DFT results

When SnTe (Fm-3m) is measured, the formation enthalpy is -61.2 kJ/mol (NaCl structure (B1), 298 K).
Task: estimate the HSE06+D3 result for rock-salt SnTe.
Answer: formation energy from the elements -0.31 eV atom⁻¹

Task: estimate the RPBE result for monoclinic CuO (C2/c).
Answer: calculated band gap Eg 0.00 eV

Measurements on Nb (Im-3m) find a longitudinal speed of sound of 5068 m/s (293 K), a transverse speed of sound of 2092 m/s (293 K) and a Debye temperature of 276 K (calorimetric, low-temperature limit).
Task: estimate the DFT (LDA) result for Nb.
Answer: longitudinal sound speed cl 4.97 km s⁻¹, transverse speed of sound 1.60 km s⁻¹ and θD 194 K

Experimentally, Eu3In2P4 (Pnnm) has a volume of 25.59 Å³/atom (90 K, diffraction).
Q: What does PBE+D3 give for Eu3In2P4 (Pnnm)?
A: The volume per atom is 23.9 Å^3/atom.

Experiment gives Ag (Fm-3m) a = 4.1 Å.
Task: estimate the vdW-DF2 result for Ag.
Answer: lattice parameter a 4.323 Å

Measurements on MoN (P63mc) find a shear modulus of 190 GPa (ultrasonic sound velocities).
Task: estimate the vdW-DF-cx result for delta-MoN (P63mc).
Answer: shear modulus (isotropic average) 226 GPa, tensile modulus (isotropic) 562 GPa, isotropic Poisson's ratio 0.241, elastic stiffness coefficient c11 573 GPa, elastic stiffness coefficient c12 206 GPa and elastic stiffness coefficient c13 242 GPa

In the lab, TiPd (Pm-3m) shows a volume of 16.08 Å³/atom (diffraction).
Q: What does rev-vdW-DF2 give for B19 TiPd?
A: The volume per atom is 15.4 Å^3/atom.

When BeCl2 (Ibam) is measured, the formation enthalpy is -494 kJ/mol (SiS2 type).
Q: What does PET-OMat (a learned potential that was trained on PBE), at its own relaxed structure and not DFT's give for SiS2-type BeCl2?
A: The formation energy from the elements is -1.44 eV atom⁻¹.

Task: estimate the revPBE+D3 result for Pt.
Answer: net magnetization 0.00 μB per atom

When GeI2 (P-6m2) is measured, the volume is 32.94 Å³/atom (diffraction).
Q: What does revPBE give for CdI2-type GeI2 (P-3m1) (remark: it relaxed far from the starting structure)?
A: The volume per atom is 52.9 Å^3/atom.

In the lab, MnO (Fm-3m) shows a zone-centre LO phonon of 552 cm⁻¹ (infrared reflectivity oscillator fit).
Task: estimate the DFT (PBE) result for rock-salt MnO (remark: the highest of several in any direction).
Answer: LO phonon frequency at Γ 427 1/cm

Measurements on Cs1 Cu1 S6 (P-1) find a band gap of 2.2 eV.
Q: What does RPBE give for Cs1 Cu1 S6 (P-1) (remark: it relaxed far from the starting structure)?
A: The calculated smallest direct band-gap energy Eg,dir is 1.43 eV.

Task: estimate the BEEF-vdW result for alunite (KAl3(SO4)2(OH)6).
Answer: elastic stiffness coefficient c33 49.4 GPa, elastic stiffness coefficient c44 33.4 GPa and elastic stiffness coefficient c66 60.7 GPa

Q: What does r2SCAN0 give for β-SeCl4?
A: The lattice parameter a is 16.928 Å, the b is 9.971 Å, the c-axis lattice parameter is 15.439 Å and the unit cell parameter beta is 116.88 degrees.

In experiments on Ba2 Cu4 O8 Y1 (Cmmm), the volume is 13.42 Å³/atom (11 K, diffraction).
Q: What does PBE0 give for Ba2 Cu4 O8 Y1 (Cmmm)?
A: The volume per atom is 13.6 Å^3/atom.

Q: What does BEEF-vdW give for D022 VAl3?
A: The volume per atom is 14.7 Å^3/atom.